DFT results

Formula & Space group & Case & Method & Remark & Result & experiment \\
\hline
Mo$_{2}$RuCo & P4/mmm, tetragonal & - & DFT (PBEsol) & - & elastic-constant Debye temperature T$_{D}$ 476.6 K & - \\
Cr$_{4}$Al$_{23}$ & P6$_{3}$/mmc, hexagonal & - & DFT (PBEsol) & without LO-TO splitting & highest optical phonon frequency at Γ 432 cm⁻¹ & - \\
Zr$_{2}$MnIr$_{2}$CuAl$_{2}$ & Fmm2, orthorhombic & (100) plane strained biaxially by +2.25% & DFT (PBEsol) & - & near-Fermi-level density of states (DOS, window half-width ≈ 0.4 eV) 0.531 states/eV per atom; E(ε) − E(0) 13.63 meV atom⁻¹; average in-plane stress (σ$_{xx}$ + σ$_{yy}$)/2 (tensile > 0) 6.393 GPa & - \\
TiMoCo6 & P-6m2 & at 8 GPa & AM05 & - & near-Fermi-level density of states (DOS, window half-width ≈ 0.2 eV) 0.920 states/eV per atom & - \\
Sc3CoGa3Ge2 & P-62m & +0.75% uniaxial strain along [1-100] & HSE12s & - & average volume per atom 16.7 A^3/atom & - \\
Pt5Cu & P4/mmm & - & DFT (PBEsol) & - & bulk elastic modulus 266 GPa & - \\
Ti$_{2}$NbCo$_{4}$Ge$_{4}$ & Immm, orthorhombic & (010) plane strained biaxially by +1.5% & DFT (PBEsol) & - & near-Fermi-level density of states (DOS, window half-width ≈ 0.4 eV) 0.781 states/eV per atom; E(ε) − E(0) 6.155 meV atom⁻¹; average in-plane stress (σ$_{xx}$ + σ$_{yy}$)/2 (tensile > 0) 4.782 GPa & - \\
InBr & Pm-3m & - & hybrid DFT (HSE06) & - & calculated E$_{g}$ (direct) 1.624 eV; harmonic average of the effective mass of holes over crystal directions 0.272 m0 & InBr (Cmcm): smallest direct gap 2.33 eV (2 K, polarised reflection) \\
C$_{16}$H$_{11}$ClO & P1, triclinic & uniaxial [010] strain of +1.5% & r2SCAN+D3(BJ) & - & longest O bond length in the first coordination shell 1.226 Å; average strain perpendicular to the loading direction -0.713 % & - \\
NiAgAl2 & Fm-3m & - & hybrid DFT (HSE06) & - & average volume per atom 13.9 A^3/atom & - \\
Pt$_{2}$In$_{3}$ & P$\bar{3}$m1, trigonal & - & DFT (r2SCAN) & - & cell length a 4.564 Å; c-axis length 5.579 Å; density 12.12 g/cc; ⟨d$_{NN}$⟩ 2.734 Å & a = 4.53, c = 5.51 Å (D5_13) \\
HfSi$_{2}$O$_{6}$ & C222, orthorhombic & external pressure of 5 GPa & DFT (r2SCAN) & - & average volume per atom 16.1 A^3/atom & - \\
AgPAsN & C2, monoclinic & C2 atomic arrangement with 36% mixed pairs & rMS-RPBEl & doubtful: the cells may differ in a second way, such as a distortion that only some of them made, so their differences needn't come from the stated change & near-Fermi-level density of states (DOS, window half-width ≈ 0.4 eV) 0.206 states/eV per atom & - \\
Na3Ba3As2Bi & P-62m & at 3 GPa & BEEF-vdW & - & average volume per atom 30.3 A^3/atom & - \\
CaCuAl$_{4}$Ge$_{2}$ & R$\bar{3}$m, rhombohedral & - & BEEF-vdW & - & average volume per atom 19.8 A^3/atom & - \\
MgMoN$_{2}$ & P6$_{3}$/mmc, hexagonal & +4.5% shear, axes [11$\bar{2}$0] and [0001] & hybrid DFT (HSE06) & - & onset energy of strong light absorption (abs. coeff. 10/μm) 2.631 eV; optical reflectance for 589 nm light 30.64 %; index of refraction at 589 nm 3.480; extinction coefficient κ (λ = 589 nm) 0.001; index of refraction at 193 nm 3.179; extinction coefficient κ (λ = 193 nm) 1.499 & - \\
zinc-blende CdS & - & +1.5% shear, axes [110] and [001] & hybrid DFT (HSE06) & - & calculated E$_{g}$ (direct) 2.066 eV; harmonic average of the effective mass of holes over crystal directions 0.369 m0; E(ε) − E(0) 0.507 meV atom⁻¹; shear stress 0.416 GPa & unstrained CdS (wurtzite, P63mc): hole mass 0.8 m_e; unstrained CdS (zincblende, F-43m): band gap 2.53 eV (300 K, direct) \\
Mg$_{4}$Zn$_{3}$O$_{7}$ & R$\bar{3}$m, rhombohedral & external pressure of 8 GPa & HSEsol & - & calculated electronic band gap 4.44 eV & - \\
Zn$_{5}$S$_{2}$SeTe$_{2}$ & Cm, monoclinic & - & hybrid DFT (HSE06) & - & density 5.029 g/cc; ⟨d$_{NN}$⟩ 2.426 Å; cell length a 13.52 Å; b-axis length 4.085 Å; c-axis length 9.993 Å; ∠(a, c) of the conventional cell 119.8 deg & - \\
Lu5Se4S & I4/mmm & - & WC & - & near-Fermi-level density of states (DOS, window half-width ≈ 0.2 eV) 0.387 states/eV per atom & - \\
Ta$_{5}$Mn$_{3}$ & P4/mmm, tetragonal & uniaxial [001] strain of +2.25% & MACE-MPA-0 (machine-learned potential) & - & average volume per atom 15.5 A^3/atom & - \\
Ge$_{3}$Si$_{6}$C$_{5}$ & R3m, rhombohedral & - & r2SCAN+rVV10 & - & near-Fermi-level density of states (DOS, window half-width ≈ 0.4 eV) 0.237 states/eV per atom & - \\
Pd5Cu3 & P4/mmm & +1.5% shear strain between [100] and [001] & r2SCAN+SOC & - & calculated electronic band gap 0.00 eV & - \\
Fe$_{6}$SnSi & P4/mmm, tetragonal & uniaxial [110] strain of +3.6% & v2-sregTM & - & magnetic moment 1.49 μB per atom & - \\
cubic perovskite BaNbO3 & Pm-3m & -1% biaxial strain in the (110) plane & rMS-RPBEl & - & average volume per atom 13.8 A^3/atom & unstrained BaNbO3 (Pm-3m): volume 13.18 Å³/atom (diffraction) \\
Hf2OF5 & Immm & - & WC & - & calculated electronic band gap 0.00 eV & - \\
perovskite CdTiO$_{3}$ & Pnma, orthorhombic & uniaxial [001] strain of +1.6% & GW (G₀W₀@PBE) & - & onset energy of strong light absorption (abs. coeff. 10/μm) 3.876 eV; optical reflectance for 589 nm light 18.00 %; index of refraction at 589 nm 2.474; extinction coefficient κ (λ = 589 nm) 0.000; index of refraction at 193 nm 1.939; extinction coefficient κ (λ = 193 nm) 1.149 & - \\
Pd$_{2}$B & P6$_{3}$/mmc, hexagonal & - & DFT (r2SCAN) & - & density 9.937 g/cc; ⟨d$_{NN}$⟩ 2.165 Å; cell length a 2.907 Å; c-axis length 10.21 Å; mean bond length between the Pd site and its 3 nearest neighbours 2.165 Å & Pd2B (orthorhombic, Pnnm): density 9.93 g/cm³ (theoretical density) \\
Ba2PdNiSb2 & P-6m2 & - & DFT (PBEsol) & - & average volume per atom 28.1 A^3/atom & - \\
Mn$_{2}$GeBr$_{6}$ & P$\bar{3}$1m, trigonal & - & r2SCAN+rVV10 & - & frequency of the lowest Γ-point optical mode (negative values denote imaginary frequencies) 52.31 cm⁻¹ & - \\
VS & P6$_{3}$mc, hexagonal & up-up-down-down antiferromagnetic order & DFT (PBEsol) & - & near-Fermi-level density of states (DOS, window half-width ≈ 0.4 eV) 0.956 states/eV per atom; largest single-site spin moment (m$_{max}$) 1.945 μB; total energy difference ΔE relative to the FM-initialised state 0.844 meV per V atom & - \\
C$_{6}$N$_{6}$O$_{3}$ & P2$_{1}$, monoclinic & +2.25% biaxial strain in (001), no Poisson relaxation & HSE06+D3(BJ) & - & effective mass of electrons 2.60 m0 & - \\